Calculated properties

Ge5SSe3Te (I4mm, tetragonal) was studied in r2SCAN, where its electron effective mass equals 0.21 mₑ.

Within DD-RSH-CAM, KNaTl2O2 (Cm, monoclinic) is found to have a calculated minimum direct band gap of 2.849 eV.

wurtzite ZnTe (P63mc) was studied in SCAN, where its calculated VBM–CBM gap equals 1.59 eV. Experiment gives ZnTe (P63mc) a band gap of 2.3 eV (nanostructure, micro-photoluminescence of single nanowires at room temperature).

Within PBEsol, Zr2Co2NiIr (C2/m, monoclinic) (remark: without LO-TO splitting) is found to have a highest optical phonon frequency at Γ of 319 cm⁻¹.

Hf3ScTa4Ga4 (I4mm, tetragonal) was studied in optB88-vdW, where its density of states N(E) averaged over approximately EF ± 0.4 eV equals 0.765 states/eV per atom.

PdCd (Pmma, orthorhombic) (in the PdAg lattice) was studied in PBEsol, where its e-ph coupling constant equals 0.131 and its 300 K electron mean free path equals 38.37 nm.

Within LDA, ZnRh2In (Fm-3m, cubic) is found to have an average volume per atom of 14.4 Å³/atom.

Within LDA, MgTi2Pd3 (P4/mmm, tetragonal) is found to have a formation enthalpy of -0.62 eV/atom.

Within HSE06, W2MnCr3 (Amm2, orthorhombic) is found to have a density of states N(E) averaged over approximately EF ± 0.2 eV of 0.554 states/eV per atom.

ScZrSnN (P63mc, hexagonal) (in the ScTiSnN lattice) was studied in PBEsol, where its calculated VBM–CBM gap equals 0.00 eV.

IO2F (Cc) (+2% biaxial strain in the (010) plane) was studied in GW (G0W0@r²SCAN), where its calculated VBM–CBM gap equals 4.01 eV.

Within PBEsol, Cs2RbWCl6 (Fm-3m, cubic) (remark: without LO-TO splitting) is found to have a highest optical phonon frequency at Γ of 334 cm⁻¹.